| Compound | Symmetry | System | measured | Theory | Remark | Computed VBM–CBM gap [eV] |
|---|---|---|---|---|---|---|
| C-type Lu₂Si₂O₇ | - | - | optical gap = 7.15 eV (10 K, exciton peak in synchrotron VUV luminescence excitation) | HSE | - | 6.40 |
| tetragonal PbTiO3 | P4mm | - | - | RPBE | - | 1.65 |
| PdNiZn2 | Pmmm | (110) surface, 6.5 Å film | - | r²SCAN | - | 0.00 |
| GaAlN2 | Pmn21 | (100) surface, 6.3 Å film | - | HSE06@PBE | - | 3.60 |
| cubic Laves phase SrPd₂ | Fd3̄m | - | - | AM05 | - | 0.00 |
| ordered Sc₀.₅In₀.₅N | P4/mmm | - | - | HSEsol | - | 1.65 |
| CoNbO4 | C2/m | - | - | GGA-PBEsol | doubtful | 0.37 |
| GeSiO4 | Pc | - | - | PBE0@PBE | - | 6.89 |
| InSn₂ | P2₁ | (100)-oriented surface, 8.9 Å thick | - | GGA-PBE | - | 0.00 |
| AlGaSbBi | I212121 | - | - | r²SCAN | - | 0.00 |
| β-Ga₂O₃ | - | (100)-oriented surface, 17.9 Å thick | bulk Ga2O3 (β, C2/m): optical gap = 4.7 eV (single crystal, (100) face, UV transmission) | HSE06@PBE | - | 3.94 |
| Sr2NF | R-3m | (11-20) surface, 7.6 Å film | - | GGA-PBE | - | 0.55 |
| Ti4Al2CN | P-3m1 | (10-10) surface, 13.1 Å film | - | GGA-PBEsol | - | 0.00 |
| ScIn3O6 | R3 | - | - | HSE | - | 3.70 |
| ordered Sn₀.₁Si₀.₉ | Cm | - | - | GFN1-xTB (tight binding) | doubtful: the gap is so narrow that the bands may be crossed or inverted | 0.09 |
| ordered W₀.₅Mo₀.₅Se₂ | Pmmn | 2D sheet, 2-layer | W0.5Mo0.5Se2 (monolayer, P63/mmc): optical gap = 1.63 eV (monolayer, 12 K, photoluminescence) | rev-vdW-DF2 | - | 1.20 |
| ordered Ga₀.₈₇₅Al₀.₁₂₅P₀.₃₇₅As₀.₆₂₅ | Pm | - | - | HSE06@PBE | - | 1.83 |
| wurtzite AlN | P63mc | (10-10) surface, 8.1 Å film | bulk AlN (P63mc): band gap = 6.28 eV | DFT-LDA | - | 2.58 |
| AgTaS3 | Cmcm | (110) surface, 13.2 Å film | - | GGA-PBE | doubtful: the gap is so narrow that the bands may be crossed or inverted | 0.06 |
| gamma-TeO2 | P212121 | (001) surface, 17.6 Å film | bulk TeO2 (amorphous): optical gap = 3.44 eV | GGA-PBE | - | 2.99 |
| β-cristobalite SiO₂ | I4̄2d | (110)-oriented surface, 5.3 Å thick | bulk SiO2 (phase not stated): band gap = 9.0 eV (300 K) | RPBE+D3 | - | 4.46 |
| sphalerite-type CdSe | - | (110)-oriented surface, 4.3 Å thick | bulk CdSe (zincblende, F-43m): band gap = 1.7 eV (300 K) | HSE06@PBE | - | 2.70 |
| ilmenite-type MgGeO₃ | R3̄ | (0001)-oriented surface, 4.6 Å thick | bulk MgGeO3 (Pbca): optical gap = 5.68 eV (polycrystal, 295 K, diffuse reflectance) | GGA-PBE | - | 3.20 |
| RuNi₂Al₃ | Cmmm | (100)-oriented surface, 8.1 Å thick | - | GGA-PBEsol | - | 0.00 |
| In2O3 | C2/c | (001) surface, 7.9 Å film | bulk In2O3 (cubic, Ia-3): band gap = 2.8 eV | HSE06@PBE | - | 2.85 |
| Ga₃PAsSb | Imm2 | (100)-oriented surface, 6.0 Å thick | - | HSEsol | - | 0.00 |
| CdPb₃O₄ | P4mm | 2D sheet, thickness 1 layer | - | HSE06@PBE | - | 2.71 |
| ordered ZnS₀.₄Se₀.₂Te₀.₄ | Imm2 | - | - | GGA-PBE | - | 0.96 |
| NiAl | - | (112̄0)-cut slab, parent-cubic {110} orientation, thickness of about 8 Å, with replacement of the outermost aluminum by tin | - | GGA-PBEsol | - | 0.00 |
| YAlN₂ | R3m | (112̄0)-oriented surface, 6.8 Å thick | - | DFT-LDA | - | 1.39 |
| zinc-blende GaP | - | - | band gap = 2.25 eV (zincblende, indirect) | revPBE | - | 1.65 |
| MgAg | Pm3̄m | (110)-oriented surface, 9.1 Å thick | bulk MgAg (Pm-3m): band gap = 0 eV (metallic, no gap) | DFT-LDA | - | 0.00 |